Crystal & Space group & Case & expt. & Functional & Remark & Result \\
\hline
CN6O & Pnma & at p = 8 GPa & - & MACE-MPA-0+D3(BJ) (machine-learned potential) & without LO-TO splitting & top zone-centre optical mode 2217 1/cm \\
Al2STe2 & I4_1md & - & - & MS-PBEl & - & electron effective mass 0.44 mₑ \\
ZnS & P3m1 & +1.6% (0001) biaxial strain & unstrained ZnS (8-layer polytype, P63mc): volume = 19.71 Å³/atom (diffraction) & r2SCAN & - & cell volume per atom 20 Å³/atom \\
MnCo3 & Pm-3m & - & - & PBEsol+DMFT & - & largest paramagnetic-state d-shell local moment at long times 3.004 μB; largest unscreened (instantaneous) d-shell local moment 3.341 μB \\
InSb-IV & Cmcm & under uniaxial strain of +2.4% in the [100] direction & - & AM05 & - & DOS within ~0.4 eV of E_F 0.394 states/eV per atom \\
CaZrBi2 & R-3m & +2.4% uniaxial strain along [1-100] & - & PET-OMat-S (machine-learned potential) & - & lowest zone-center optical phonon frequency (negative if imaginary) 83.08 1/cm \\
PtNi2Zn & I-4m2 & - & - & LDA (VWN) & - & net magnetic moment μ 0.2 Bohr magnetons per atom \\
TiIrAl5 & P4/mmm & - & - & HISS & - & compression modulus 134 GPa \\
PbZn3S3Te & P3m1 & in the HgZn3S3Te lattice & - & PBEsol & without LO-TO splitting & top zone-centre optical mode 369 1/cm \\
Sc2TiGeN & P4/mmm & - & - & PBEsol & - & C33 313.2 GPa; C44 69.23 GPa; ν_H 0.265; longitudinal sound speed in the polycrystalline material 6.974 km s⁻¹; transverse wave speed c_T in a polycrystalline solid 3.943 km s⁻¹; Debye characteristic temperature from elastic data 527.4 K \\
PbCdSSe & P3m1 & - & - & optB86b-vdW & doubtful & electron effective mass 0.21 mₑ \\
TiAu5 & P-62m & - & - & PET-OMat-S (machine-learned potential) & - & enthalpy of formation -0.2 eV per atom \\
LaCr2Si2C & P4/mmm & under uniaxial strain of +1% in the [001] direction & - & PBEsol+DMFT & - & largest paramagnetic-state d-shell local moment at long times 0.639 μB; largest unscreened (instantaneous) d-shell local moment 1.995 μB; quasi-particle mass in units of the bare band mass 1.653 \\
In2Ga2S3Te & P3m1 & - & - & LDA & - & C33 40.07 GPa; C44 9.63 GPa; ν_H 0.269 \\
LaMn2AlGaGe & P4mm & - & - & PBEsol+SOC & - & DOS within ~0.2 eV of E_F 0.768 states/eV per atom; max. atomic spin moment m_s 0.945 μB; max. abs. orbital moment on a single atom 0.018 μB \\
YCuMnGe2 & I-4m2 & - & - & HSE06 & - & calculated bandgap energy 0.0 eV \\